Computed values

| crystal | symmetry | case | functional | remark | highest Γ-point phonon frequency [cm^-1] | expt. |
|---|---|---|---|---|---|---|
| AgAu2N | P4/mmm | -0.5% biaxial strain in the (001) plane | PET-OMat-S (machine-learned potential) | without LO-TO splitting | 489 | - |
| erbium tantalate (ErTaO$_4$) | I-4m2, no. 119 | - | MACE-MPA-0 (machine-learned potential) | without LO-TO splitting | 683 | - |
| GaAlCO | P3m1 | +1.2% uniaxial strain along [0001] | MACE-MPA-0 (machine-learned potential) | doubtful: it relaxed to a cell whose proportions differ from the given one's by over 8%; without LO-TO splitting | 648 | - |
| CdCl2-type nickel chloride | - | biaxial ε$_∥$ = +2%, (0001) plane | LDA | without LO-TO splitting | 273 | - |
| barium hydride (BaH$_2$) | Pnma, no. 62 | +2.4% [100] uniaxial strain, lateral dimensions fixed | PBEsol | without LO-TO splitting | 955 | - |
| GeSiC$_2$ | R3m, no. 160 | - | PBE+D3 | without LO-TO splitting | 904 | - |
| zinc-blende InAs | F-43m | -0.75% uniaxial strain along [111] | GFN1-xTB (tight binding) | without LO-TO splitting | 230 | unstrained InAs (zinc blende, F-43m): highest zone-centre phonon = 217.3 cm⁻¹ (300 K, Raman) |
| LiInTe2 | P3m1 | +2.25% biaxial strain in the (0001) plane, other dimensions held | PET-MAD-S 1.6 (machine-learned potential) | without LO-TO splitting | 346 | - |